Simulation summary

Task: estimate the HSE12s result for Ti4PN2S (P-6m2).
Answer: volume 11.8 Å³/atom

Task: estimate the DFT (PBEsol) result for chalcopyrite AgInTe2 (uniaxially strained by +2.25% along [110]).
Answer: volume 33.2 Å³/atom
As measured, unstrained AgInTe2 (I-42d) has a volume of 33.02 Å³/atom (diffraction).

Task: estimate the DFT (PBEsol) result for MgB2GeN4 (I-42m) (pressure: 8 GPa).
Answer: volume 8.2 Å³/atom

Q: What does DFT (PBEsol) give for layered hexagonal MgMoN2?
A: The volume is 9.5 Å³/atom.
Experimentally, it has a volume of 9.68 Å³/atom (298 K, diffraction).

Q: What does MACE-MPA-0 (machine-learned potential) give for MgScNiCu (F-43m)?
A: The volume is 15.8 Å³/atom.

Task: estimate the mBEEF result for CaZr2Ir2 (I4/mmm) (biaxially strained by +1.5% in the (001) plane).
Answer: volume 22.3 Å³/atom

Task: estimate the DFT (r2SCAN) result for LaAlTa2O8 (P2/m).
Answer: volume 12.3 Å³/atom

Task: estimate the DFT (PBEsol) result for ScGe2NbO8 (I-4).
Answer: volume 10.0 Å³/atom

Q: What does PET-OMAD-S (machine-learned potential) give for MgCdSTe (P3m1)?
A: The volume is 28.4 Å³/atom.

Task: estimate the DFT (r2SCAN) result for V2Ru (I4/mmm).
Answer: volume 13.2 Å³/atom

Q: What does N12 give for WMoO6 (R3m) (at 4 GPa)?
A: The volume is 13.5 Å³/atom.

Task: estimate the DFT (r2SCAN) result for Ga3AlAs2Sb2 (R3m).
Answer: volume 25.9 Å³/atom

Q: What does MACE-MPA-0+D3(BJ) (machine-learned potential) give for ZnInPTe (R3m)?
A: The volume is 27.0 Å³/atom.

Task: estimate the r²SCAN+D3(BJ) result for CrSiTe3 (R-3) (uniaxially strained by +0.8% along [1-100]).
Answer: volume 27.8 Å³/atom

Q: What does PET-MAD-S 1.6 (machine-learned potential) give for ZrTaAlC (Cm)?
A: The volume is 15.7 Å³/atom.

Task: estimate the PET-OMat-S (machine-learned potential) result for D022 NbPd3 (I4/mmm) (-1% biaxial strain in the (110) plane).
Answer: volume 15.5 Å³/atom
When unstrained NbPd3 (I4/mmm) is measured, the volume is 14.90 Å³/atom (diffraction).

Task: estimate the MS0 result for FrRuF6 (R-3m).
Answer: volume 19.3 Å³/atom

Task: estimate the DFT (PBEsol) result for Zr2PtAl3 (P3m1).
Answer: volume 17.8 Å³/atom

Task: estimate the PET-OMat-S (machine-learned potential) result for YSc2In3N6 (P-3m1).
Answer: volume 12.8 Å³/atom

Q: What does DFT (LDA) give for GeAsSe (Pnna)?
A: The volume is 23.9 Å³/atom.
As measured, it has a volume of 24.94 Å³/atom (diffraction).

Q: What does DFT (r2SCAN) give for Al4GeHfO10 (Amm2)?
A: The volume is 10.4 Å³/atom.

Task: estimate the WC result for wurtzite BAs (P63mc).
Answer: volume 13.6 Å³/atom
In experiments on BAs (F-43m), the volume is 13.63 Å³/atom (diffraction).

Q: What does DFT (r2SCAN) give for MgLaCu2 (P6_3/mmc)?
A: The volume is 20.9 Å³/atom.

Q: What does DFT (PBEsol) give for MoMgZn2 (P4/mmm)?
A: The volume is 15.3 Å³/atom.

Task: estimate the r²SCAN+rVV10 result for Ti4Ru (I4/m).
Answer: volume 15.9 Å³/atom

Task: estimate the hybrid DFT (HSE06) result for Ca6SeS5 (P-62m).
Answer: volume 24.0 Å³/atom

Task: estimate the r²SCAN+rVV10 result for In4SSe (C2/m).
Answer: volume 25.7 Å³/atom

Q: What does PET-OMat-S (machine-learned potential) give for ScGaAl2N4 (P3m1) (+0.5% uniaxial strain along [0001])?
A: The volume is 11.9 Å³/atom.

Task: estimate the DFT (r2SCAN) result for Cs2ThAu2Se4 (C2/m).
Answer: volume 33.4 Å³/atom

Q: What does mBEEF give for SnFCl (P4/nmm)?
A: The volume is 20.6 Å³/atom.
In the lab, SnFCl (Pnma) shows a volume of 22.59 Å³/atom (diffraction).

Task: estimate the hybrid DFT (HSE06) result for VPbO2 (R-3m) (+1% uniaxial strain along [1-100]).
Answer: volume 14.3 Å³/atom

Q: What does DFT (PBEsol) give for Ra2CdSeO6 (Fm-3m)?
A: The volume is 14.1 Å³/atom.